{"formula": "β-Mn2V2O7", "sg": "#12", "xc": "r2SCAN meta-GGA", "net moment [μB per atom]": 0.9}
{"formula": "trigonal Co3AgCu2 intermetallic", "sg": "#156", "case": "(11-20)-oriented surface, slab thickness = 7.7 Å", "xc": "r2SCAN meta-GGA", "net moment [μB per atom]": 1.0}
{"formula": "NaMnSi2O6 pyroxene", "case": "(001)-oriented surface, slab thickness = 10.4 Å", "xc": "HISS", "net moment [μB per atom]": 0.4}
{"formula": "tetragonal AgCuAsO4", "sg": "#82", "xc": "DFT-LDA", "net moment [μB per atom]": 0.1}
{"formula": "tetragonal Mn3GeC", "sg": "#140", "xc": "DFT (PBEsol)", "remark": "doubtful", "net moment [μB per atom]": 0.2}
{"formula": "monoclinic gadolinium ruthenium oxide GdRuO4", "sg": "#14", "xc": "HSE06 hybrid DFT", "remark": "not the ground state", "net moment [μB per atom]": 1.7}
{"formula": "Ni2AuCu", "sg": "P4mm", "case": "(110) surface, 7.7 Å film", "xc": "HSEsol", "net moment [μB per atom]": 0.4}
{"formula": "tetragonal MnFe2CoNi2 intermetallic", "sg": "#99", "xc": "HSEsol", "net moment [μB per atom]": 2.1}
{"formula": "orthorhombic Cr2Pd2Ag3Au intermetallic", "sg": "#69", "xc": "r2SCAN meta-GGA", "net moment [μB per atom]": 1.1}
{"formula": "tetragonal MnAu4Ag intermetallic", "sg": "#123", "case": "(101)-oriented surface, slab thickness = 9.4 Å", "xc": "vdW-DF-C09", "remark": "not the ground state", "net moment [μB per atom]": 0.7}
{"formula": "tetragonal yttrium molybdenum oxide YMoO4", "sg": "#141", "xc": "r²SCAN+rVV10", "net moment [μB per atom]": 0.2}
{"formula": "cubic potassium vanadium bromide K2VBr6", "sg": "#225", "xc": "r²SCAN+D3(BJ)-ATM", "net moment [μB per atom]": 0.1}
{"formula": "monoclinic BaCoSe2O8", "sg": "#12", "xc": "r2SCAN meta-GGA", "net moment [μB per atom]": 0.2}
{"formula": "orthorhombic potassium strontium ruthenium oxide KSr2RuO5", "sg": "#71", "case": "(100)-oriented surface, slab thickness = 7.7 Å", "xc": "HSE06 hybrid DFT", "remark": "not the ground state", "net moment [μB per atom]": 0.3}
{"formula": "orthorhombic cerium gold germanide CeAu2Ge2", "sg": "#69", "xc": "DFT (PBEsol)", "net moment [μB per atom]": 0.1, "experiment": "CeAu2Ge2 (ThCr2Si2-type tetragonal, I4/mmm): saturation moment per atom = 0.372 μB (single crystal, in a saturating field, 2 K, magnetisation isotherm)"}
{"formula": "MnFe2Ni", "sg": "P3m1", "case": "(11-20) surface, 4.9 Å film", "xc": "HSE12s", "net moment [μB per atom]": 3.0}
{"formula": "rhombohedral gallium chromium aluminum oxide Ga2CrAlO6", "sg": "#146", "xc": "DD-RSH-CAM", "net moment [μB per atom]": 0.3}
{"formula": "rhombohedral Co3Cu intermetallic", "sg": "#166", "case": "(11-20)-oriented surface, slab thickness = 4.9 Å", "xc": "HSE06 hybrid DFT", "remark": "doubtful: the cells may be in different spin or electronic states, so their differences needn't come from the stated change", "net moment [μB per atom]": 1.5}
{"formula": "tetragonal Co2Cu2Al intermetallic", "sg": "#139", "case": "(001)-oriented surface, slab thickness = 14.2 Å", "xc": "BEEF-vdW", "net moment [μB per atom]": 0.3}
{"formula": "CeSb", "sg": "Fm-3m", "case": "(110) surface, 11.1 Å film", "xc": "HISS", "net moment [μB per atom]": 0.5}
{"formula": "PuOBr", "sg": "P4/nmm", "case": "(100) surface, 4.0 Å film", "xc": "optPBE-vdW", "net moment [μB per atom]": 1.7}
{"formula": "hexagonal MoRu2Co intermetallic", "sg": "#187", "case": "(11-20)-oriented surface, slab thickness = 4.0 Å", "xc": "WC", "net moment [μB per atom]": 0.5}
{"formula": "trigonal barium scandium titanium oxide Ba3ScTi2O9", "sg": "#164", "xc": "r2SCAN meta-GGA", "remark": "doubtful", "net moment [μB per atom]": 0.1}
{"formula": "rhombohedral NdOF", "sg": "#166", "case": "(0001)-oriented surface, slab thickness = 19.5 Å", "xc": "DFT (PBEsol)", "net moment [μB per atom]": 1.0}
{"formula": "rhombohedral rubidium chromium fluoride RbCrF6", "sg": "#148", "case": "(11-20)-oriented surface, slab thickness = 3.8 Å", "xc": "DFT (PBEsol)", "net moment [μB per atom]": 0.1}
{"formula": "monoclinic HfVS2Se2", "sg": "#6", "case": "nanosheet, 2-layer stack", "xc": "vdW-DF2", "net moment [μB per atom]": 0.2}
{"formula": "V2Ti2O7", "sg": "C2/m", "case": "(010) surface, 4.3 Å film", "xc": "r2SCAN meta-GGA", "net moment [μB per atom]": 0.4}
{"formula": "orthorhombic titanium iron silicide TiFeSi", "sg": "#62", "case": "(010)-oriented surface, slab thickness = 7.7 Å", "xc": "PBEsol+SOC", "net moment [μB per atom]": 0.2}
{"formula": "rhombohedral cobalt aluminum fluoride CoAlF6", "sg": "#148", "xc": "r²SCAN+rVV10", "net moment [μB per atom]": 0.5}
{"formula": "Fe2Co3 intermetallic", "case": "slab model of the (0001) surface, thickness ≈ 10 Å, indexed as {111} in the underlying cubic cell, Ni substituted for the outermost Fe", "xc": "BEEF-vdW", "net moment [μB per atom]": 1.3}
{"formula": "monoclinic hafnium titanium chromium nitride HfTi3CrN4", "sg": "#8", "xc": "r2SCAN meta-GGA", "net moment [μB per atom]": 0.1}
{"formula": "tetragonal cesium nickel chloride Cs2NiCl5", "sg": "#107", "xc": "PBEsol+SOC", "net moment [μB per atom]": 0.1}